Calculated properties

Calculations on TbMn4Au (space group F-43m, No. 216) with DFT-HSE06 (remark: not the ground state) yield a net moment of 3.4 μB per atom.
Calculations on PbH3Br (space group Cmc21, No. 36) with DFT (LDA) (remark: without LO-TO splitting) yield a top optical phonon of 1752 cm⁻¹.
Calculations on MnAuCoGe (space group F-43m, No. 216) with r2SCAN+SOC yield a density of states within about 0.2 eV of the Fermi level of 0.376 states/eV per atom, a largest spin moment on one atom of 3.997 μB and a largest orbital moment on one atom, in size of 0.052 μB.
With DFT-HSE06, we obtain for Zn2Sn2AsP2Sb (space group P1, No. 1) (remark: doubtful: it includes the strain energy of another functional's geometry) an energy of formation of -0.2 eV per atom.
Calculations on AuAlS2 (space group P42/m, No. 84) with PET-MAD-S 1.6 (machine-learned potential) yield an elastic constant C44 of 6.69 GPa, a Poisson's ratio (Hill average) of 0.252, a longitudinal speed of sound in a polycrystal of 2.272 km/s, a transverse speed of sound in a polycrystal of 1.308 km/s and an elastic Debye temperature of 145.4 K.
With DFT-PBEsol, we obtain for B5N3As2 (space group Cm, No. 8) a density of states within about 0.2 eV of the Fermi level of 0.038 states/eV per atom.
With DFT-r2SCAN, we obtain for Sr2MgAg4Ga3 (space group P-4m2, No. 115) an energy of formation of -0.3 eV per atom.
With WC, we obtain for Fe3N8 (space group R-3m, No. 166) (120° spin structure) a largest spin moment on one atom of 0.924 μB and an energy relative to the parallel start of 55.46 meV per Fe atom.
Calculations on Ta3SiC (space group Cmcm) with DFT-r2SCAN yield a density of states within about 0.2 eV of the Fermi level of 0.402 states/eV per atom.
Calculations on Sc3CrN4 (space group P2/c, No. 13) (same cell size and shape as Sc3MoN4) with DFT-r2SCAN yield a mean distance to the nearest neighbour of 2.183 Å and a mean distance from the Cr site to its 6 nearest neighbours of 2.175 Å.
With DFT-PBEsol, we obtain for CeSF (space group P63/mmc, No. 194) a density of 5.899 g/cm³, a mean distance to the nearest neighbour of 2.562 Å, a lattice constant a of 4.051 Å, a lattice constant c of 7.572 Å and a mean distance from the Ce site to its 3 nearest neighbours of 2.339 Å. When CeSF (tetragonal PbFCl type, P4/nmm) is measured, the density is 5.62 g/cm³ (298 K, directly measured, not X-ray).
Calculations on BaTiO3 (space group Amm2) (+1.5% shear strain between [010] and [100]) with DD-RSH-CAM yield a computed band gap of 5.0 eV. In the lab, unstrained BaTiO3 (P4mm) shows a band gap of 3.1 eV (powder, diffuse reflectance).